First-principles data

## IrAlO4 (I41md), -2% uniaxial strain along [110]
r2SCAN results
DOS within ~0.4 eV of EF: 0.301 states/eV per atom
ΔE vs. the undeformed cell: 2.122 meV atom⁻¹
uniaxial tensile stress (negative in compression): -3.278 GPa

## TiMoNi4Ag2 (P-4m2)
PBEsol+DMFT results
largest local d moment surviving at long times in the paramagnet: 2.029 Bohr magnetons
highest instantaneous on-site magnetic moment of the d electrons: 2.616 Bohr magnetons

## Nb2CoZn (P4/mmm)
rMS-RPBEl results
volume: 14.8 Å³ per atom

## Ti2V2C3 (R3m), +2% biaxial strain in the (0001) plane
HSE06 results
theoretical band gap Eg: 0.00 eV

## InScSe2 (P4/mmm)
HSE06 results
remark: doubtful: it includes the strain energy of another functional's geometry
E_form: -1.02 eV per atom

## Au3Cd (I4/mmm)
PBEsol+SOC results
DOS within ~0.2 eV of EF: 0.311 states/eV per atom
mean magnitude of the group velocity on the Fermi surface: 11.91 10⁵ m/s

## MnGe (manganese monogermanide) (P6/mmm), FM
MVS results
DOS within ~0.4 eV of EF: 0.462 states/eV per atom
spin polarization near EF: -10.32 %
highest spin moment of any atom: 2.620 Bohr magnetons
expt.: MnGe (P213): ordered moment = 1.81 μB (for Mn, in a model of a helix of constant moment, at 1.8 K, by neutron diffraction, on a powder)

## Al5GaP5As (Pmm2)
GFN1-xTB (tight binding) results
volume: 21.6 Å³ per atom